With r2SCAN meta-GGA, we obtain for Rh (Fm$\bar{3}$m, No. 225) (stretched equally in all directions within (111), thickness unconstrained) (remark: not checked against measurements; run without spin, though a magnetic state lies lower at the highest stress; approximate; only a few wavevectors were tested) an ideal strength (true stress, limited by phonon instability) of 29.6 GPa and a biaxial engineering strain at first instability of 8.4 %. With CCSD(T)//PBE0-D3(BJ), we obtain for the gas-phase reaction SiMe3(NC4H8) + NH3 → SiMe2(NH2)(NC4H8) + CH4 (NC4H8: pyrrolidino) a ΔH$_{rxn}$ at 298 K of -65.3 kJ mol⁻¹. Calculations on interstitial Na at the intrinsic stacking fault on (111) in GaN (F$\bar{4}$3m, No. 216) (in the q = +1 charge state) with PBEsol on r²SCAN geometries (remark: not checked against measurements) yield a minimum segregation energy over sites in the planar fault, for the side of the polar fault on which the defect has the lower energy, negative if bound to the fault of -0.784 eV. Calculations on V_O near the a-Al$_2$O$_3$/bixbyite-In$_2$O$_3$(001) interface (distance from interface 1 into the amorphous Al$_2$O$_3$: 5.2 Å) with TASK (remark: one site in one model; one charge is only metastable; the defect moves or rebonds away from this site; the same calculation in HSE06 missed its lab check) yield a charge-transition level (+1/0) above the valence band edge of bixbyite In$_2$O$_3$ of 3.69 eV. Calculations on wurtzite-structure AlN alloyed with Y at 8.33% cation-site occupancy, Y atoms filling entire columns along c (monodomain state, Al$_{44}$Y$_4$N$_{48}$ cell at its equilibrium lattice parameters) with GGA-PBEsol (remark: not checked against measurements) yield a stiffness matrix element C11 of 337 GPa, a stiffness matrix element C12 of 138 GPa, a stiffness matrix element C13 of 109 GPa, a stiffness matrix element C33 of 325 GPa and a stiffness matrix element C44 of 99 GPa. Calculations on the K–Hg pair (neutral atoms, isolated) (lowest state found, referenced to the free atoms) with scalar-relativistic ωB97M-V (remark: not checked against measurements) yield a V(r = 2.2 Å) of 3.107 eV, a V(r = 2.4 Å) of 1.712 eV, a V(r = 2.6 Å) of 0.909 eV, a V(r = 2.8 Å) of 0.451 eV, a V(r = 3 Å) of 0.196 eV and a V(r = 3.25 Å) of 0.038 eV. Calculations on H_i in low-density a-InGaZnO$_4$ (ρ = 5.53 g/cm³) (Δμ = 0 relative to ½H$_2$, E$_F$ = CBM, sample 6 with 168 atoms) with DD-PBE0 (remark: a learned potential made the glass; not checked against measurements; includes a lasting rearrangement of the glass) yield a minimum formation energy across sites in the -1 charge state (O–H configuration with two electrons trapped nearby) of -0.63 eV. Calculations on perovskite SrTiO3 ((001) film at -0.5% biaxial strain, space group I4cm, pseudocubic axes a ≤ b) with r²SCAN+rVV10 (remark: not checked against measurements; functionals disagree on whether it's polar; the cell is polar, so this may be a frozen ferroelectric's response; omits the quantum motion that keeps real SrTiO3 non-polar) yield an ionic contribution to the polarization based on formal charges of 7.9 μC cm⁻². Calculations on an O-vacancy defect with H and F added, near the a-HfO$_2$/a-In$_3$GaZn$_2$O$_8$ heterointerface (distance from interface 1 into the amorphous HfO$_2$: 0.1 Å) with HISS (remark: one site in one model; a lower structure may be missing; not checked against measurements) yield a binding energy (positive if bound) relative to a free H atom and a free F atom (charge +2 before and after) of 7.34 eV, a binding energy (positive if bound) relative to a free H atom and a free F atom (Fermi level at the VBM of amorphous In3GaZn2O8) of 7.34 eV, a binding energy (positive if bound) relative to a free H atom and a free F atom (Fermi level at mid-gap of amorphous In3GaZn2O8) of 7.34 eV and a binding energy (positive if bound) relative to a free H atom and a free F atom (Fermi level at the CBM of amorphous In3GaZn2O8) of 7.34 eV. Calculations on bond scission in Mo(NH)Cl$_2$* to give MoCl$_2$* and NH* on a β-Mo$_2$N(001) slab terminated by Mo and N atoms with r²SCAN+rVV10//rev-vdW-DF2 (remark: this method puts whole depositions too far uphill) yield an energy change of the surface reaction, each species adsorbed on its own of -0.03 eV. With r²SCAN+rVV10, we obtain for a free-standing (100) film of 5 cation layers cut from θ (C2/m) Al2O3 (indexed on a 11.8 × 2.9 × 5.6 Å cell, bare) (remark: not checked against measurements) an average cation Bader charge in cation layer 1 (counted from the surface with the higher vacuum level) of 2.49 e, an average cation Bader charge in cation layer 2 (counted from the surface with the higher vacuum level) of 2.50 e, an average cation Bader charge in cation layer 3 (counted from the surface with the higher vacuum level) of 2.50 e, an average cation Bader charge in cation layer 4 (counted from the surface with the higher vacuum level) of 2.51 e and an average cation Bader charge in cation layer 5 (counted from the surface with the higher vacuum level) of 2.50 e. Calculations on a substrate-free Hf$_{0.5}$Zr$_{0.5}$O$_2$ film with a thickness of 5 cation layers, cut parallel to the (111) plane of the polar Pca21 crystal (polarization along the c axis, alternating Hf/Zr layers, coverage of 6 H$_2$O per 45 Å² on each surface) with LDA on r²SCAN+rVV10 geometries (remark: not checked against measurements) yield an energy of the parent bulk crystal relative to the bulk monoclinic (P21/c) phase of 43.3 meV per cation. Calculations on the elementary step cyclo[C(CH(CH$_3$)$_2$)CH$_2$CH$_2$CH(CH$_3$)CH$_2$CH$_2$]* -> cyclo[C(CH(CH$_3$)$_2$)CH$_2$CH$_2$CH(CH$_3$)CH$_2$CH]* + H* on the Ru(10$\bar{1}$1) surface with optB88-vdW//rev-vdW-DF2 (remark: not checked against measurements) yield an energy change of the surface reaction, each species adsorbed on its own of -0.67 eV. Calculations on an O atom (bonded to 1 Ga and 2 Zn; 3.06 Å from the defect) at an O vacancy holding one H (charge -1; as H on metal; the missing O was bonded to 4 Zn; nearest metals Zn at 1.5 Å, Zn at 1.7 Å, In at 2.1 Å, Zn at 2.7 Å and Zn at 3.3 Å) in amorphous 1:1:4 indium-gallium-zinc oxide with LAK on r²SCAN geometries (remark: such values missed their lab check; a learned potential made the glass; it may ionize in a larger cell; metals trap two of the electrons, and in HSE06 such forms are almost never as stable as charge +1) yield a C_Q(¹⁷O) of 4.72 MHz. With rev-vdW-DF2, we obtain for MoI$_2$ (Cmce, No. 64) an atomic volume of 35.4 A^3/atom. When it is measured, the volume is 34.64 Å³/atom (diffraction). With r²SCAN with semicore states, we obtain for an In atom (bonded to 6 O at 2.08 to 2.37 Å) in amorphous 10:1:1 indium-gallium-zinc oxide (defect-free, melt-quenched sample 1) (remark: such values missed their lab check, which had only other elements; a learned potential made the glass) a nuclear quadrupole interaction constant C_Q(¹¹⁵In) of -211 MHz.